Computed values

MnP-type tungsten phosphide (100) surface (space group Pnma, #62), 11.4 Å film by r2SCAN (remark: doubtful: it includes the strain energy of another functional's geometry) -> surface energy 2.40 J/m2
trigonal HgCdSTe (space group P3m1, #156) by PET-OMAD-S (machine-learned potential) -> lowest optical phonon at the zone centre (negative if imaginary) 13.09 cm⁻¹
tetragonal Co<sub>2</sub>FeMnLa<sub>4</sub>Si<sub>4</sub> (space group I-42m, #121) by PBEsol -> volume 19.2 Å³/atom
ilmenite sodium antimonate (10-11) surface, 4.5 Å film by PBE -> ionization energy 6.38 eV
hexagonal cadmium telluride by PBE -> volume 36.3 Å³/atom; vs experiment: CdTe (F-43m): volume = 34.01 Å³/atom (diffraction)
defect chalcopyrite zinc indium selenide, point defect Hf<sub>In</sub> (site 1 of 2), under -1% of biaxial strain in the (001) plane, 25% Hf by PBE -> lattice constant a 5.751 Å, lattice constant c 12.22 Å, mean distance from the doped site to its 4 nearest neighbours 2.551 Å, change in volume per atom 2.831 %
tetragonal zirconium dioxide (ZrO<sub>2</sub>) (space group P4<sub>2</sub>/nmc, #137), (100) face, 5.4 Å film by PW91 (remark: doubtful: it includes the strain energy of another functional's geometry) -> surface energy 1.65 J/m2; vs experiment: ZrO2 (tetragonal, P42/nmc): mean surface energy = 0.9 J/m² (powder, nanostructure, surface enthalpy, nanocrystalline, area from XRD crystallite size, oxide melt solution calorimetry)
tetragonal ZrHfN<sub>2</sub> (space group I4<sub>1</sub>/amd, #141) by vdW-DF-cx (remark: doubtful: it includes the strain energy of another functional's geometry) -> energy of formation -2.19 eV/atom
monoclinic Ca<sub>2</sub>Sr<sub>3</sub>O<sub>5</sub> (space group C2/m, #12) by SevenNet-0+D3(BJ) (machine-learned potential) -> shear modulus (Hill average) 58.01 GPa, Young's modulus (Hill average) 143.0 GPa, Poisson's ratio (Hill average) 0.233, longitudinal speed of sound in a polycrystal 6.116 km/s, transverse speed of sound in a polycrystal 3.610 km/s, elastic Debye temperature 474.8 K
rhombohedral Al<sub>2</sub>Ga<sub>2</sub>AsSb<sub>3</sub> (space group R3m, #160), point defect Cd<sub>Al</sub> (site 1 of 2), 1 in 8 by SevenNet-0 (machine-learned potential) -> substitution energy 0.24 eV
tetragonal sodium carbide (NaC) (space group I4<sub>1</sub>/acd, #142), (110) face, 9.5 Å film by PBE -> ionization energy 4.88 eV
trigonal ZnMgO<sub>2</sub> (11-20) surface (space group P3m1, #156), 8.2 Å film by PBE -> surface energy 1.11 J/m2
tetragonal Sn<sub>3</sub>MgO<sub>4</sub> (space group I4mm, #107) by PBEsol+D3 -> hole mass (harmonic mean over directions) 0.744 m_e
orthorhombic perovskite barium zirconium sulfide by HSE06@PBE -> theoretical widest gap near the Fermi level 1.704 eV, theoretical gap between filled and empty levels 1.704 eV; vs experiment: band gap = 1.78 eV (powder, diffuse reflectance)
monoclinic ZnPS<sub>3</sub> (space group C2/m, #12) by GLLB-SC -> theoretical smallest direct gap 3.809 eV
monoclinic MoW<sub>2</sub>SiGe<sub>5</sub> (001) surface (space group C2, #5), 13.5 Å film by PBE0 -> work function 4.10 eV